Computed values

Compound, Symmetry, System, Theory, Result, experiment
strontium lead cadmium chloride (Sr2PbCdCl8), R-3m, -, vdW-DF3-opt2, net moment 0.00 μB per atom, -
HfAuGa, F-43m, -, HSE06 hybrid DFT, net moment 0.00 μB per atom, -
lithium magnesium germanate (Li2MgGeO4), Pmn21, -, HSE06 hybrid DFT, calculated band gap 5.85 eV, "band gap = 5.47 eV (orthorhombic Pmn2_1, powder, 300 K, diffuse reflectance spectroscopy)"
Li5Te2Br, R3m, -, HSEsol, volume 22.7 Å³ per atom, -
sodium zirconium fluoride (Na5Zr2F13), C2/m, -, r2SCAN meta-GGA, volume 13.2 Å³ per atom, volume = 13.34 Å³/atom (diffraction)
As2O3, Fdd2, "gap: HSE06, wavelength: 589, thickness: 500", "an independent-particle absorption spectrum (r2SCAN+rVV10, shifted to HSE06's gap)", Abbe number 31.0, -
ferric phosphate (FePO4), P2, -, r2SCAN meta-GGA, density 1.69 g/cm³; energy above competing phases 37 meV/atom; cohesive energy 5.31 eV/atom, "FePO4 (α, trigonal, P3121): density = 3.02 g/cm³"
intermetallic GdTaOs2, Fm-3m, -, r2SCAN meta-GGA, shear modulus 83.5 GPa; Young's modulus 221 GPa, -
thallium lead telluride (TlPb2Te4), R-3m, -, r2SCAN+rVV10, density 7.93 g/cm³; energy above competing phases 21 meV/atom; cohesive energy 2.99 eV/atom; states at Fermi level 0.04 per eV per atom, -
lead manganese vanadium oxide (Pb3Mn5V2O16), P-3m1, -, r2SCAN+U, calculated band gap 0.85 eV, -
barium mercury tungsten oxide (Ba2HgWO6), Fm-3m, -, r2SCANh, volume 15.0 Å³ per atom, -
sodium cobalt iron oxide (Na2CoFe2O5), Pc, -, r2SCAN meta-GGA, net moment 0.00 μB per atom, -